{"formula": "monoclinic KO3Cl (010)", "sg": "P21/m", "case": "thickness t = 11.2 Å", "xc": "DFT-LDA", "calculated band gap [eV]": 4.8, "experiment": "bulk KO3Cl (P21/m): band gap 8.0 eV (reflection and photoemission yield spectra)"}